Calculated properties

formula & space group & case & theory & remark & result & measured \\
\hline
L12 Ag$_{3}$In & - & - & PBEsol & - & cell volume per atom 18 Å3/atom & volume = 17.79 Å³/atom (diffraction) \\
HgIn$_{2}$Se$_{2}$Te$_{2}$ & C2 & - & HSE06 & - & calculated electronic band gap 1.2 eV & - \\
SrPbTeO$_{6}$ & P312 & under +3% shear between [0001] and [11$\bar{2}$0] & r2SCAN0 & - & calculated direct gap E$_{g}$,dir 4.469 eV & - \\
Sn$_{2}$Ge$_{3}$C & P3m1 & +1.2% equibiaxial strain in (10$\bar{1}$0) & MS0 & - & near-Fermi-level density of states (DOS, window half-width ≈ 0.2 eV) 0.105 states/eV per atom & - \\
CaLi$_{2}$InS$_{4}$ & I$\bar{4}$2m & - & r2SCAN & - & cell volume per atom 21 Å3/atom & - \\
BiMoN$_{3}$ & Cmcm & -3% equibiaxial strain in (001) & r2SCAN & without LO-TO splitting & top zone-centre optical mode 895 cm-1 & - \\
Zr$_{2}$Al & I4/mcm & - & r2SCAN & without LO-TO splitting & top zone-centre optical mode 363 cm-1 & - \\
Be2CdZnS4 & P3m1 & - & AM05 & - & hole effective mass (harmonic mean over directions) 0.613 m_e & - \\
YPd2Al & P63/mmc & +3.38% shear strain between [11-20] and [1-100] & optB86b-vdW & - & near-Fermi-level density of states (DOS, window half-width ≈ 0.2 eV) 0.559 states/eV per atom; strain energy 2.283 meV/atom; shear component of the stress tensor 1.194 GPa & - \\
Sc2GaSi2 & P4/mbm & - & PBEsol & - & near-Fermi-level density of states (DOS, window half-width ≈ 0.2 eV) 0.340 states/eV per atom; shear modulus (VRH average) 68.24 GPa; aggregate Young's modulus Y (VRH) 167.3 GPa; elastic constant C$_{11}$ 161.7 GPa; elastic constant C$_{12}$ 80.70 GPa; elastic constant C$_{13}$ 61.65 GPa & - \\
LaYGaZn & F$\bar{4}$3m & in the LaYGaAl lattice & PBEsol & - & calculated electronic band gap 0.0 eV & - \\
RhPd & I4$_{1}$/amd & - & r2SCAN & - & lowest optical phonon frequency at Γ (imaginary shown as negative) 151.2 cm-1 & - \\
Ca4MgAg & P4/mmm & - & r2SCAN-L & doubtful: it includes the strain energy of another functional's geometry & ΔE$_{f}$ -0.1 eV per atom & - \\
K$_{2}$HgSiSe$_{4}$ & I$\bar{4}$2m & - & vdW-DF2 & without LO-TO splitting & top zone-centre optical mode 344 cm-1 & - \\
Zn2SnTe4 & I-4 & - & HSE06 & - & calculated electronic band gap 1.2 eV & - \\
NaRhS$_{2}$ & R$\bar{3}$m & - & PET-MAD-S 1.6 (machine-learned potential) & - & shear modulus (VRH average) 39.36 GPa; aggregate Young's modulus Y (VRH) 99.93 GPa; elastic constant C$_{11}$ 158.0 GPa; elastic constant C$_{12}$ 50.93 GPa; elastic constant C$_{13}$ 43.82 GPa; elastic constant C$_{33}$ 86.68 GPa & - \\